Calculations on LiRhTe4 [P21/c] with r²SCAN yield a bulk modulus of 52 GPa.
With r2SCAN+U, we obtain for MnIn2O4 [Fd-3m] a density of 6.25 g/cm³.
With diffusion Monte Carlo on cohesion (with LDA's fixed nodes), we obtain for Be10Al2C5N2 [R3m] a cohesive energy by diffusion Monte Carlo of 5.18 eV per atom.
Calculations on Bi2CoFeO6 [P4mm] with r²SCAN yield a density of 7.96 g/cm³, an energy above competing phases of 30 meV/atom and a cohesive energy of 4.47 eV/atom.
With r²SCAN, we obtain for Hf2Ti2Cu3 [P6/mmm] a density of 9.77 g/cm³, an energy above competing phases of 46 meV/atom, a cohesive energy of 4.93 eV/atom and a states at Fermi level of 1.15 per eV per atom.
Calculations on Lu2SbS3Br3 [P2_1/m] with r2SCAN+D4 yield a density of 5.18 g/cm³ and an energy above competing phases of 46 meV/atom.
Calculations on LiPr2OsO6 [P2_1/c] with r²SCAN (remark: 4f moments left out) yield a largest atomic moment of 1.34 μB, a magnetisation of 0.00 T and a lead of parallel spins over the best other order of -21 meV per magnetic atom.
Calculations on Cs4K2(O2)3 [Immm] with r²SCAN yield a density of 4.11 g/cm³ and a cohesive energy of 2.93 eV/atom.
With r²SCAN, we obtain for La2Ac2Ti3O12 [R-3] a calculated band gap of 3.38 eV.
Calculations on dimagnesium silicide [I4/mcm] with GGA-PBE yield a net magnetic moment of 0.00 μB/atom.
With r2SCAN+rVV10, we obtain for titanous chloride [C2/m] a calculated band gap of 0.13 eV.
Calculations on EuY3In4 [I4/mmm] with r²SCAN yield a bulk modulus of 56 GPa.
Calculations on anti-CdI2-type dititanium monoxide with GGA-PBE yield a density of 5.02 g/cm³, an energy above competing phases of -31 meV/atom, a cohesive energy of 6.36 eV/atom and a states at Fermi level of 0.34 per eV per atom. In experiments on it, the density is 5 g/cm³ (hexagonal, X-ray density).
Calculations on beta-Cu2P2O7 [C2/m] with r²SCAN yield a volume of 11.0 Å³/atom. In experiments on it, the volume is 10.91 Å³/atom (diffraction).
Calculations on Ta4CoBe [P4/mcc] with r²SCAN yield a formation energy of -0.16 eV/atom.
Calculations on OsOF3 [Cc] with r2SCAN+rVV10 yield a largest altermagnetic splitting of 0.38 eV, a mean altermagnetic splitting of 0.067 eV and a lead of the best altermagnetic order over the best other of 5.5 meV per magnetic atom.
Calculations on BaCl3 [R-3m] with GGA-PBE yield a largest atomic moment of 0.33 μB, a magnetisation of 0.11 T, a size of the spin polarisation at Fermi level of 100 % and a lead of parallel spins over the best other order of 1 meV per magnetic atom.
Calculations on TiAuGa [P-6m2] with r²SCAN yield a volume of 16.4 Å³/atom.
Calculations on finnemanite (Pb5As3O9Cl) with r2SCAN+rVV10 yield a net magnetic moment of 0.00 μB/atom.
With r2SCAN+rVV10, we obtain for YCuTe2 [P3m1] a shear modulus of 27 GPa and a Young's modulus of 69 GPa.
With r²SCAN, we obtain for V4SeS3 [Cmcm] a net magnetic moment of 0.00 μB/atom.
With r2SCAN+rVV10, we obtain for TlReOCl5 [Cc] a lead of parallel spins over the best other order of -6 meV per magnetic atom.
Calculations on PdSCl2 [P-1] with HSE yield a calculated least direct gap of 2.61 eV.
Calculations on Lu2HfO4F2 [P-3m1] with HSE yield a volume of 11.9 Å³/atom.